Rb2CuV2O4(PO4)2 (P21/c): calculated and measured properties

Volume. Calculations give 14.2 Å³/atom with r²SCAN and 14.22 Å³/atom with r2SCAN+U. Experiment gives 14.08 Å³/atom (100 K, diffraction).